Calculated properties

We ran DFT-r2SCAN on monoclinic ZnNa₃F₆ [#12] and found that its θD^el is 329.2 K. We ran DFT-PBEsol on Fe2Ga3 [P-3m1] and found that its V/N is 14.2 Å³ per atom. We ran DFT-r2SCAN on orthorhombic MgPbO₂ [#62] (P = 8 GPa) and found that its lowest Γ-point phonon frequency excluding acoustic modes (imaginary reported as negative) is 51.66 cm^-1, its mean clamped-ion dielectric constant is 5.845 and its direction-averaged n(0) is 2.418. We ran Hartree-Fock on hexagonal Al₅C₃N [#186] ((0001) biaxial strain, ε = +1%) and found that its calculated electronic band gap is 7.91 eV. Experiment gives unstrained Al5C3N (alloy, P63/mmc) a band gap of 2.2 eV. When MgTe [R3m] is calculated with DFT-PBEsol, the lowest Γ-point phonon frequency excluding acoustic modes (imaginary reported as negative) is 33.20 cm^-1, the lattice thermal conductivity at 300 K, averaged over x, y and z is 7.706 W/mK, the lattice thermal conductivity perpendicular to the c axis at 300 K is 7.718 W/mK, the c-axis lattice thermal conductivity at 300 K is 7.683 W/mK and the average lattice thermal conductivity of the isotopically pure crystal at 300 K is 7.911 W/mK. When GaAl5P3As3 [P3m1] is calculated with DFT-HSE06 (remark: doubtful: it includes the strain energy of another functional's geometry), the ΔHf is -0.64 eV atom⁻¹. We ran BEEF-vdW on Ir2Zn3 [P-3m1] (remark: without LO-TO splitting) and found that its top zone-centre optical mode is 248 cm^-1. When Mg2CoSn [P63/mmc] is calculated with DFT-r2SCAN, the electronic DOS in a window of about ±0.2 eV centered on the Fermi energy is 0.552 states/eV per atom. We ran DFT (LDA) on orthorhombic InCuNi [#74] and found that its electronic DOS in a window of about ±0.2 eV centered on the Fermi energy is 0.411 states/eV per atom. We ran DFT-PBEsol on trigonal ZnMg₂O₃ [#156] (P = 6 GPa) and found that its V/N is 11.3 Å³ per atom. We ran DFT-HSE06 on Ta4Al [I4/m] and found that its calculated electronic band gap is 0.00 eV. When trigonal Ca₂BaP₂ [#164] is calculated with DFT-r2SCAN, the calculated electronic band gap is 1.81 eV.